Computed values

Ru2Ir9Co (P4/mmm), +2.4% biaxial strain in the (001) plane by PBEsol -> lattice parameter along the a axis 3.886 Å, c lattice constant 11.16 Å, density ρ 19.61 g cm⁻³, mean nearest-neighbor separation 2.680 Å, smallest first-neighbour distance of cobalt 2.673 Å, maximum first-shell bond length around cobalt 2.748 Å
Fe1 Ge2 Sc1 Zr1 (C2/m) by r²SCAN -> lattice parameter along the a axis 10.02 Å, unit-cell parameter b 3.971 Å, c lattice constant 9.649 Å, density ρ 6.661 g cm⁻³, mean nearest-neighbor separation 2.492 Å, β (conventional cell) 118.8 degrees
Ba1 F6 Os1 (R-3m) by PBEsol -> lattice parameter along the a axis 7.484 Å, c lattice constant 7.218 Å, density ρ 6.282 g cm⁻³, mean nearest-neighbor separation 2.050 Å
C4 Nb1 Ta7 (Pm) by r²SCAN -> lattice parameter along the a axis 4.940 Å, unit-cell parameter b 3.075 Å, c lattice constant 10.92 Å, density ρ 14.09 g cm⁻³, mean nearest-neighbor separation 2.172 Å, β (conventional cell) 90.04 degrees
Al1 Cu1 Ti2 (Pmmm), at p = 4 GPa by r²SCAN -> lattice parameter along the a axis 2.839 Å, unit-cell parameter b 3.910 Å, c lattice constant 10.50 Å, density ρ 5.308 g cm⁻³, mean nearest-neighbor separation 2.561 Å, smallest first-neighbour distance of titanium 2.487 Å
C16H6N4O4 (P21) by r2SCAN+D3(BJ) (remark: doubtful: two programs disagree under rVV10) -> lattice parameter along the a axis 3.720 Å
silver chromium thiophosphate (P2/c), +1.2% uniaxial deformation along [001] by r2SCAN+rVV10 (remark: not the ground state) -> lattice parameter along the a axis 6.768 Å, unit-cell parameter b 10.52 Å, c lattice constant 5.985 Å, density ρ 3.366 g cm⁻³, mean nearest-neighbor separation 2.123 Å, smallest first-neighbour distance of chromium 2.424 Å; vs experimental value: AgCrP2S6 (P2/c): a = 6.747, b = 10.633, c = 5.886 Å (single crystal, 300 K, single-crystal X-ray diffraction, on the paper's own axes)
As4 Ca1 Li2 Zr1 (P4mm) by r²SCAN -> lattice parameter along the a axis 3.797 Å, c lattice constant 10.59 Å, density ρ 4.839 g cm⁻³, mean nearest-neighbor separation 2.682 Å, smallest first-neighbour distance of calcium 3.001 Å, maximum first-shell bond length around calcium 3.185 Å
S (C2/c) by HSE06+D3 -> lattice parameter along the a axis 5.591 Å, unit-cell parameter b 8.138 Å, c lattice constant 5.389 Å, density ρ 1.966 g cm⁻³, mean nearest-neighbor separation 1.970 Å, β (conventional cell) 117.9 degrees; vs experimental value: a = 12.533, b = 10.275 Å (single crystal, 163 K, single-crystal X-ray diffraction, on the paper's own axes), density 2.103 g/cm³ (S10, 163 K)
Cu2CdO4 (I41/a), -1.5% biaxial strain in the (001) plane by HSE06 -> lattice parameter along the a axis 5.612 Å, c lattice constant 9.394 Å, density ρ 6.812 g cm⁻³, mean nearest-neighbor separation 1.901 Å, smallest first-neighbour distance of copper 1.819 Å, maximum first-shell bond length around copper 1.825 Å
As1 H4 Rb1 (C2) by PBEsol -> lattice parameter along the a axis 7.517 Å, unit-cell parameter b 4.661 Å, c lattice constant 6.219 Å, density ρ 2.651 g cm⁻³, mean nearest-neighbor separation 1.849 Å, β (conventional cell) 109.0 degrees
FeCu2Ga (Fm-3m), at 6 GPa by r²SCAN -> lattice parameter along the a axis 5.766 Å, density ρ 8.753 g cm⁻³, mean nearest-neighbor separation 2.497 Å, mean distance between the copper site and the 8 closest atoms 2.497 Å
SiTe (C2), +1% uniaxial strain along [100] by HSE06+D3 -> lattice parameter along the a axis 8.828 Å, unit-cell parameter b 4.065 Å, c lattice constant 7.368 Å, density ρ 4.154 g cm⁻³, mean nearest-neighbor separation 2.453 Å, smallest first-neighbour distance of tellurium 2.524 Å
Zr2TiPt4Si4 (Immm), +2.4% uniaxial strain along [010] by r²SCAN -> lattice parameter along the a axis 3.992 Å, unit-cell parameter b 6.936 Å, c lattice constant 12.87 Å, density ρ 10.46 g cm⁻³, mean nearest-neighbor separation 2.498 Å, smallest first-neighbour distance of silicon 2.355 Å
Ge5 Sn1 (P21/m), +1.5% (001) biaxial strain by r²SCAN -> lattice parameter along the a axis 7.261 Å, unit-cell parameter b 4.183 Å, c lattice constant 10.02 Å, density ρ 5.260 g cm⁻³, mean nearest-neighbor separation 2.503 Å, smallest first-neighbour distance of tin 2.619 Å
F6 Ni1 Sn2 (P-3), FM state by r2SCAN+rVV10 -> lattice parameter along the a axis 5.802 Å, c lattice constant 4.272 Å, density ρ 5.467 g cm⁻³, mean nearest-neighbor separation 2.079 Å